orthorhombic CoAuCu4 (Pmmm) | PBEsol | net magnetization: 0.26 μB per atom
hexagonal MnCo3 (P63/mmc), -1% biaxial strain in the (0001) plane | r²SCAN | net magnetization: 2.20 μB per atom; vs lab value: unstrained Co0.75Mn0.25 (alloy, Fm-3m): saturation moment per atom = 0.5 μB (magnetisation)